Formula	Space group	Case	Theory	Remark	Result	experiment
tetragonal K4PbTe3	I4/mcm	-	PET-OMAD-S (machine-learned potential)	-	modulus of rigidity (Hill average) 7.71 GPa; Hill-averaged Young's modulus 20.28 GPa; C11 32.65 GPa; C12 12.96 GPa; C13 13.86 GPa; C33 21.74 GPa	-
tetragonal Sr3HfTi2O9	P4/mmm	-1.6% biaxial strain in the (110) plane	DFT-PBEsol	-	computed minimum direct band gap 2.036 eV	-
monoclinic ZrGe2SiO8	C2	-1.5% biaxial strain in the (001) plane	DFT-PBE	-	atomic volume 17 Å^3/atom	-
B2 FeRh	-	-1.5% biaxial strain in the (001) plane	PET-OMat-S (machine-learned potential)	without LO-TO splitting	top zone-centre optical mode 202 cm^-1	-
monoclinic ordered Ge0.25Si0.75O2	C2/m	+1% uniaxial strain along [001]	DFT-r2SCAN	-	hole effective mass (harmonic mean over directions) 1.261 m₀	-
monoclinic Ta2NbWO8	C2/m	-2.4% biaxial strain in the (001) plane	DFT-PBE	-	unit-cell edge length a 9.718 Å; b-axis lattice constant 5.561 Å; lattice constant c 5.115 Å; mass density 9.211 g cm⁻³; avg. NN distance r_NN 2.006 Å; minimum first-shell coordination distance d_min of Nb 2.023 Å	-
Sc3AlN4	C2/m	-1.6% biaxial strain in the (001) plane	DFT (LDA)	doubtful: the gap is so narrow that the bands may be crossed or inverted	computed minimum direct band gap 1.299 eV	-
HgZn3S4	Pm	+2% biaxial strain in the (010) plane	PET-OMAD-S (machine-learned potential)	-	strain-induced change in total energy 6.191 meV/atom; direction-averaged in-plane stress σ_ip (positive for tension) 2.388 GPa	-
Zr3HfO8	Amm2	-1% uniaxial strain along [100]	DFT-PBE	-	strain-induced change in total energy 0.803 meV/atom; axial stress under uniaxial loading (tensile positive) -2.110 GPa	-
B2 AlRh	Pm-3m	-	DFT-PBEsol	-	atomic volume 13 Å^3/atom	-
cubic Li3Bi	-	-1.5% uniaxial strain along [111]	DFT-PBEsol	-	computed electronic band gap 0.4 eV	unstrained Li3Bi (Fm-3m): band gap 0.7 eV (thermal gap)
orthorhombic Si2CN4	Aea2	+2.4% biaxial strain in the (001) plane	DFT-PBEsol	-	longest Si bond length in the first coordination shell 1.765 Å; out-of-plane strain normal to (001) -1.365 %	-
MoSnS2Se2	P3m1	-	DFT-PBEsol	doubtful: it includes the strain energy of another functional's geometry	E_f -0.4 eV atom⁻¹	-
HfNbN2	P-6m2	-	RPBE	-	DOS within ~0.2 eV of E_F 0.343 states/eV per atom; average v_F 4.623 10⁵ m/s	-
Au3Cu3Sn2	Amm2	-	DFT (LDA)	-	DOS within ~0.2 eV of E_F 0.261 states/eV per atom	-
trigonal Al3PAs2	P3m1	-	DFT-HSE06	-	computed electronic band gap 2.1 eV	-
Au	-	-	DFT-r2SCAN	-	atomic volume 18 Å^3/atom	volume 16.88 Å³/atom (293 K, diffraction)
Sc2Y3AlN6	P2/m	-	DFT-PBE	-	mass density 5.100 g cm⁻³; avg. NN distance r_NN 2.278 Å; unit-cell edge length a 5.732 Å; b-axis lattice constant 3.291 Å; lattice constant c 8.072 Å; lattice parameter β (conventional cell) 90.71 deg	-
tetragonal PbSnO2Se	I4mm	at 9 GPa	DFT-PBEsol	-	volume change -9.826 %	-
Zr3Sn3N8	R-3m	-	PET-OMat-S (machine-learned potential)	-	E_f -0.6 eV atom⁻¹	-
monoclinic TiV3O8	Cm	-2.4% biaxial strain in the (001) plane	PET-OMat-S (machine-learned potential)	-	strain-induced change in total energy 11.42 meV/atom; direction-averaged in-plane stress σ_ip (positive for tension) -6.109 GPa	-
orthorhombic CaTi2O5	Pmmn	at 15 GPa	PBE+rVV10L	-	electron effective mass 0.79 m₀	-
monoclinic Al7N2P3As2	Cm	-	DFT-PBEsol	-	computed electronic band gap 0.8 eV	-
tetragonal ordered Sn0.25Si0.75	P-4m2	on the lattice of GeSi3	DFT-PBE	-	lowest ω_opt(Γ) (< 0 if imaginary) 60.14 cm^-1	-
Sb2STe2	Cm	-	SevenNet-0+D3(BJ) (machine-learned potential)	-	E_f -0.2 eV atom⁻¹	-
GeSiO4	C2221	+2% uniaxial strain along [001]	DFT-PBEsol	-	atomic volume 15 Å^3/atom	-
trigonal InGa3Se3S	P3m1	+1.5% uniaxial strain along [0001]	r2SCAN+rVV10	-	hole effective mass (harmonic mean over directions) 0.365 m₀	-
orthorhombic Pb2TiSnO6	Pmm2	+1.5% biaxial strain in the (001) plane	DFT-PBEsol	-	unit-cell edge length a 4.058 Å; b-axis lattice constant 8.054 Å; lattice constant c 4.079 Å; mass density 8.432 g cm⁻³; avg. NN distance r_NN 2.055 Å; minimum first-shell coordination distance d_min of Pb 2.498 Å	-
wurtzite SiGe	P63mc	+2% uniaxial strain along [1-100]	PW91	-	atomic volume 22 Å^3/atom	-
monoclinic GaAl3NSb3	Cm	-	DFT-PBE	-	atomic volume 24 Å^3/atom	-
willemite-II Si3N4	-	+1% biaxial strain in the (001) plane	vdW-DF-C09	-	atomic volume 10 Å^3/atom	unstrained Si3N4 (P63/m): volume 10.39 Å³/atom (200 K, diffraction)
trigonal ordered MoS1.5Te0.5	P-3m1	P3m1 order with 5% unlike pairs	HSE06@PBE	-	computed electronic band gap 0.5 eV	-